DFT results

Q: What does GW (G₀W₀@PBE) give for Al2CO in P-6m2 (at 6 GPa)?
A: The calculated Eg^dir is 3.479 eV.

Task: estimate the DFT-PBE result for CaTiO2Se in P4/mmm (remark: without LO-TO splitting).
Answer: maximum zone-center phonon frequency (no LO-TO splitting) 387 cm^-1

Task: estimate the DFT (LDA) result for NiSi in No. 216.
Answer: average volume per atom 16.1 A^3/atom
Measurements on NiSi (Pnma) find a volume of 12.15 Å³/atom (diffraction).

Q: What does DFT-PBEsol give for a sheet of ScBiSe2Te?
A: The calculated Eg^dir is 0.726 eV.